{"compound": "HfTiMoNi(110) slab", "space_group": "P4mm", "system": "t_film = 6.7 Å", "method": "HSE", "theoretical electronic band gap [eV]": 0.00}
{"compound": "SrTeO4", "space_group": "P2/c", "method": "GGA-PBEsol", "E_f [eV atom⁻¹]": -1.80}
{"compound": "HfZr2Rh3", "system": "(001)-oriented film, ≈15-Å-thick layer, indices in the ordered crystal's lattice basis", "method": "OFR2", "vacuum work function [eV]": 3.88}
{"compound": "TiRh2Al3", "system": "(110)-oriented film, thickness ≈ 8 Å, indices referred to the ordered cell, Cu substituted for the outermost Al", "method": "GGA-PBEsol", "average nearest-neighbour interatomic distance [Å]": 2.502, "separation of the outermost nuclei along the surface normal [Å]": 6.290, "minimum distance d_min from a substitution site to any atom in the rest of the slab [Å]": 2.555}
{"compound": "SrGaAlSe4(101) slab", "space_group": "P4/nbm", "system": "t_film = 7.2 Å", "method": "BEEF-vdW", "ionization potential [eV]": 5.91}
{"compound": "TiSn2", "space_group": "Fddd", "system": "neutral Sn vacancy (4-fold site), 36-atom cell", "method": "r²SCAN", "electronic density of states near the Fermi level (within about 0.4 eV) [states/eV per atom]": 0.698}
{"compound": "WVO4(010) slab", "space_group": "Pmn21", "system": "t_film = 9.4 Å", "method": "GGA-PBEsol", "electronic density of states near the Fermi level (within about 0.2 eV) [states/eV per atom]": 0.359, "spin polarisation in the vicinity of the Fermi level [%]": 55.27, "highest spin magnetic moment among all atomic sites [μB]": 1.346}
{"compound": "InGaSbAlAs4", "space_group": "I-4", "method": "TM", "remark": "doubtful: it includes the strain energy of another functional's geometry", "formation energy referenced to the I-4 phases of InGa2AlAs4 and InSb2AlAs4 [meV atom⁻¹]": 42.74}
{"compound": "TiBi2", "space_group": "I4/mcm", "method": "HSE", "electronic density of states near the Fermi level (within about 0.2 eV) [states/eV per atom]": 0.413}
{"compound": "Hf3Te2", "space_group": "I4/mmm", "system": "Cu(Hf) (13-fold site), 1/15 substitution", "method": "rVV10", "electronic density of states near the Fermi level (within about 0.4 eV) [states/eV per atom]": 0.615}
{"compound": "LiZn2AlO4", "space_group": "I-42m", "system": "V(Zn)⁰, 40-site supercell, all Δμ = 0 relative to the elemental phases", "method": "GGA-PBEsol", "E_f [eV]": 6.21}
{"compound": "FePt3", "space_group": "P4/mmm", "method": "GGA-PBEsol", "electronic density of states near the Fermi level (within about 0.4 eV) [states/eV per atom]": 0.931, "highest spin magnetic moment among all atomic sites [μB]": 3.297, "expt.": "FePt3 (Cu3Au type, Pm-3m): ordered moment 3.3 μB (for Fe, atomically ordered, neutron diffraction)"}
{"compound": "Pt3Ag5", "space_group": "P4/mmm", "system": "Mg(Ag) (site 2 of 3), 1/20 substitution", "method": "r2SCAN+SOC", "remark": "doubtful: it includes the strain energy of another functional's geometry", "substitution energy [eV]": -1.29}
{"compound": "HgZn4S2Te3", "space_group": "Cm", "system": "(010) surface, 8.3 Å film", "method": "r²SCAN", "theoretical minimum direct band gap [eV]": 2.006}
{"compound": "CoCu4Al5(100) slab", "space_group": "C2/m", "system": "t_film = 5.0 Å", "method": "r2SCAN+rVV10", "remark": "doubtful: it includes the strain energy of another functional's geometry", "specific surface energy [J m⁻²]": 1.98}
{"compound": "CaPtZn3", "space_group": "Cmcm", "method": "GGA-PBEsol", "remark": "without LO-TO splitting", "top zone-centre optical mode [cm-1]": 228}
{"compound": "BaAl2O4", "space_group": "P6322", "system": "P(O) (5-fold site), 1/24 substitution", "method": "AM05", "net spin magnetic moment per cell [μB]": 1.001, "highest spin magnetic moment among all atomic sites [μB]": 0.317}
{"compound": "Gd2Sn2O7", "space_group": "Fd-3m", "method": "BEEF-vdW", "highest spin magnetic moment among all atomic sites [μB]": 6.756, "expt.": "ordered moment 6 μB (pyrochlore, for Gd, 0.1 K, powder neutron diffraction)"}
{"compound": "Sr2Au4Ga3Al", "space_group": "P-4m2", "system": "Ga(i)⁰, 30-site supercell, all Δμ = 0 relative to the elemental phases", "method": "PET-OMat-S (machine-learned potential)", "E_f [eV]": 1.13}
{"compound": "Mg2NbPd3(110) slab", "space_group": "P4/mmm", "system": "t_film = 4.1 Å", "method": "GGA-PBEsol", "theoretical electronic band gap [eV]": 0.00}
{"compound": "monoclinic Cu2SiS3", "system": "vanadium at the Si position, 12.5% V-doped", "method": "r2SCAN50", "theoretical largest eigenvalue gap in the neighborhood of the Fermi level [eV]": 3.763, "theoretical occupied-unoccupied gap [eV]": 3.763, "net spin magnetic moment per cell [μB]": 1, "highest spin magnetic moment among all atomic sites [μB]": 1.183, "expt.": "undoped Cu2SiS3 (Cc): band gap 2.56 eV (powder)"}
{"compound": "BeZn3Te2S2", "space_group": "Cmm2", "method": "HSE", "remark": "doubtful", "directionally averaged hole effective mass (harmonic mean) [m_0]": 0.349}
{"compound": "FrCsKNbO4", "space_group": "I-4", "method": "vdW-DF-cx", "E_f [eV atom⁻¹]": -2.22}
{"compound": "NiZn6", "space_group": "Cmcm", "system": "V(Zn)⁰ (next to 2 Ni and 7 Zn), supercell size: 28 atoms, chemical potential limit: Ni-rich", "method": "GGA-PBEsol", "E_f [eV]": 1.22}
{"compound": "Y2RhNiAl", "space_group": "Imm2", "system": "(100) surface, 8.2 Å film", "method": "mBEEF", "vacuum work function [eV]": 3.54}
{"compound": "LaYAgZn", "space_group": "P4mm", "system": "Zr(Y), 1/8 substitution", "method": "PET-OMat-S (machine-learned potential)", "substitution energy [eV]": 0.76}
{"compound": "InSbS3", "space_group": "C2/m", "system": "sheet, 2 layers", "method": "LDA", "ionization potential [eV]": 5.88}
{"compound": "Sc2CrC2", "space_group": "C2/m", "system": "Co substituting for Cr, 1 in 6", "method": "r²SCAN", "electronic density of states near the Fermi level (within about 0.4 eV) [states/eV per atom]": 0.556}
{"compound": "Zr3S", "space_group": "Cmcm", "system": "Br substituting for S, 1 in 6", "method": "HSEsol", "electronic density of states near the Fermi level (within about 0.4 eV) [states/eV per atom]": 0.506}
{"compound": "BaLaMn2S5", "space_group": "P4/mmm", "system": "V(S)⁰ (site 1 of 2), supercell size: 36 atoms", "method": "GGA-PBEsol", "remark": "not the ground state", "electronic density of states near the Fermi level (within about 0.4 eV) [states/eV per atom]": 0.354, "spin polarisation in the vicinity of the Fermi level [%]": -29.23, "net spin magnetic moment per cell [μB]": 33.85, "highest spin magnetic moment among all atomic sites [μB]": 3.695}
{"compound": "InGaS3", "space_group": "P61", "system": "Hf substituting for In, 1 in 6", "method": "TASK", "net spin magnetic moment per cell [μB]": 1, "highest spin magnetic moment among all atomic sites [μB]": 0.400}
{"compound": "NaO(11-20) slab", "space_group": "P63/mmc", "system": "t_film = 5.5 Å", "method": "HSE", "theoretical minimum direct band gap [eV]": 2.871}